First-principles data

HfPtNiZn in F-43m by WC -> DOS near EF (about ±0.4 eV) 0.591 states/eV per atom
Ti3N in R-3c by HSE06 -> DOS near EF (about ±0.4 eV) 0.496 states/eV per atom
Na3CrH6 in R-3 by PBEsol+DMFT -> max. long-lived d moment (PM state) 3.281 Bohr magnetons, max. instantaneous d moment 3.458 Bohr magnetons
NbCo2Te3 in P21/m by rVV10 (remark: doubtful: differences from other cells or methods may come from unequal k-meshes, smearings or other settings) -> electron spin polarization in an energy window around EF -32.79 %
chalcopyrite ZnSiAs2 in I-42d by LMBJ -> computed bandgap 1.79 eV; vs experiment: band gap 1.7 eV
WAs2 in C2/m, substitutional iron impurity at the tungsten site, sublattice concentration 1/12 by HSE06 -> DOS near EF (about ±0.4 eV) 0.232 states/eV per atom
KNaCd2Sb2 in P-3m1 by B3LYP (remark: doubtful: it relaxed to a cell whose proportions differ from the given one's by over 8%) -> computed largest eigenvalue gap in the neighborhood of the Fermi level 0.877 eV, computed ε(lowest unoccupied) − ε(highest occupied) 0.877 eV
BeZnSe2 in Pna21, Bi substituting for Se (site 1 of 2), 1 in 16 by HSE06 -> computed largest eigenvalue gap in the neighborhood of the Fermi level 1.795 eV, computed ε(lowest unoccupied) − ε(highest occupied) 0.710 eV, total magnetic moment per cell 1 Bohr magnetons, largest single-site spin moment (m_max) 0.189 Bohr magnetons
Si6CGe5 in Pm, substitutional tin impurity at the germanium site (site 2 of 5), sublattice concentration 1/20 by LDA -> DOS near EF (about ±0.4 eV) 0.082 states/eV per atom
HfMoGe(001) surface in Pnma, 16.5 Å thick film by HSE06 -> DOS near EF (about ±0.2 eV) 0.419 states/eV per atom
In3Ga2AlAs6 in Pmm2, neutral vacancy on the arsenic sublattice (site 2 of 4), 24-atom simulation cell, with respect to the elemental phases by PBEsol -> formation energy 2.53 eV
WV2O6 in P4_2/mnm, substitutional palladium impurity at the vanadium site, sublattice concentration 1/8 by vdW-DF-cx -> DOS near EF (about ±0.4 eV) 0.483 states/eV per atom, electron spin polarization in an energy window around EF 73.54 %, total magnetic moment per cell 11.42 Bohr magnetons, largest single-site spin moment (m_max) 1.635 Bohr magnetons
Zr4VIrGa2 in I4/mmm by HSE06 (remark: doubtful: it includes the strain energy of another functional's geometry) -> Zr5IrGa2–V5IrGa2 mixing energy (I4/mmm endmembers as reference) -100.5 meV/atom
In3SbTe2(100) surface in Immm, 4.3 Å thick film by LDA (remark: doubtful) -> DOS near EF (about ±0.2 eV) 0.571 states/eV per atom
BaSr2Ti3O9 in P-3m1, Nb substituting for Ti (site 1 of 2), 1 in 6 by r²SCAN -> a-axis lattice constant 5.605 angstrom, c lattice constant 6.871 angstrom, mean dopant-site bond length (CN = 6) 1.990 angstrom, volume change per atom 1.683 %
WAl5 in P6_322, substitutional lanthanum impurity at the tungsten site, sublattice concentration 1/8 by PBEsol -> DOS near EF (about ±0.4 eV) 0.310 states/eV per atom
Ba2CaCr2O6 in I4/mmm, neutral vacancy on the oxygen sublattice (next to 1 Cr), 44-atom supercell by r²SCAN (remark: doubtful: the moment doesn't fit the electron count, so bands are partly filled on this k-mesh) -> computed ε(lowest unoccupied) − ε(highest occupied) 0.000 eV
V4InC2As in P-6m2 by r²SCAN -> ΔHf -0.56 eV/atom
CdZn4O5 in Imm2, substitutional arsenic impurity at the oxygen site (next to 2 Cd and 2 Zn), sublattice concentration 1/15 by PBEsol (remark: doubtful: two programs disagree under PBEsol) -> total magnetic moment per cell 0.963 Bohr magnetons, largest single-site spin moment (m_max) 0.265 Bohr magnetons
CuZn2GaSe4 in R3m, neutral vacancy on the gallium sublattice, 32-atom simulation cell, with respect to the elemental phases by PBEsol -> formation energy -0.10 eV
MgBeZn2O4 in I-42m, substitutional aluminum impurity at the magnesium site, sublattice concentration 1/4 by r²SCAN -> a-axis lattice constant 4.360 angstrom, c lattice constant 8.765 angstrom, mean dopant-site bond length (CN = 4) 1.818 angstrom, volume change per atom 0.416 %
Ta3Al2C in P4_132, substitutional nitrogen impurity at the carbon site, sublattice concentration 1/4 by PET-MAD-S 1.6 (machine-learned potential) -> ΔE_sub -1.25 eV
VSnS2Se2 in P-3m1, Cr substituting for V, 1 in 4 by LDA -> ΔE_sub 0.96 eV
TiAg2Al, (110) surface slab, thickness ~8 Å, Ta replacing the outermost Ti atoms by vdW-DF-C09 -> DOS near EF (about ±0.2 eV) 0.660 states/eV per atom
V3Te in Pm-3n by WC -> ΔHf -0.12 eV/atom
VCr, (010) film, about 10 Å thick ({110} on the underlying cubic axes), with W for the outermost Cr by PBEsol -> average nearest-neighbor distance 2.464 angstrom, vertical distance between the top and bottom atoms 8.493 angstrom, dNN between a substituted site and the rest of the film 2.464 angstrom
TaV2W3 in P4/mmm, (110) surface, 8.8 Å film by r²SCAN -> DOS near EF (about ±0.2 eV) 0.851 states/eV per atom
Sc5SbTe5 in P-1, neutral antimony-on-tellurium antisite (site 2 of 3), 33-atom supercell by LDA -> DOS near EF (about ±0.4 eV) 0.414 states/eV per atom
Ga5Al3TeSe7 in P3m1, Br substituting for Se (site 3 of 7), 1 in 21 by r2SCAN+D3(BJ)-ATM (remark: doubtful: the moment doesn't fit the electron count, so bands are partly filled on this k-mesh) -> total magnetic moment per cell 0.628 Bohr magnetons, largest single-site spin moment (m_max) 0.031 Bohr magnetons
Zr2AuAl3 in R-3m, neutral vacancy on the aluminum sublattice, 48-atom supercell by PBEsol -> DOS near EF (about ±0.4 eV) 0.772 states/eV per atom
CdZnSi2As4 in I-4 by LDA+U -> average volume per atom 22.0 Å³/atom
Pb3SnSe3Te in Amm2, substitutional gallium impurity at the lead site (next to 4 Se and 2 Te), sublattice concentration 1/12 by r²SCAN -> ΔE_sub 1.00 eV